NbGeAs (P4/nmm, No. 129)
functional: r²SCAN
a: 3.586 angstrom
unit cell dimension c: 7.947 angstrom
crystal density: 7.815 g/cm^3
mean nearest-neighbour (NN) spacing: 2.668 angstrom

LaSO (Cmce, No. 64)
functional: HISS
calculated min. direct gap: 3.602 eV

intermetallic LaFe<sub>2</sub> (Fd-3m, No. 227)
functional: HSEsol
calculated VBM–CBM gap: 0.0 eV

BaS3 (Aea2)
functional: HSE
cell volume per atom: 29 Å3/atom
expt.: BaS3 (P21212): volume = 24.16 Å³/atom (diffraction)

Au<sub>2</sub>SiS<sub>3</sub> (Cmc2<sub>1</sub>, No. 36)
functional: HSE06+D3
a: 12.17 angstrom
cell length b: 7.717 angstrom
unit cell dimension c: 5.963 angstrom
crystal density: 6.146 g/cm^3
mean nearest-neighbour (NN) spacing: 2.189 angstrom

intermetallic IrNiCu (I4mm, No. 107)
functional: r²SCAN
cell volume per atom: 12 Å3/atom

Mg3Sn3S4Se2 (P3m1)
functional: PET-OMat-S (machine-learned potential)
Voigt–Reuss–Hill shear modulus: 31.66 GPa
modulus of elasticity (Hill average): 80.49 GPa
stiffness matrix element C11: 89.22 GPa
stiffness matrix element C12: 35.88 GPa
stiffness matrix element C13: 43.02 GPa
stiffness matrix element C33: 109.6 GPa

HfSi2GeO8 (Cmmm)
functional: r²SCAN
heat of formation: -2.7 eV/atom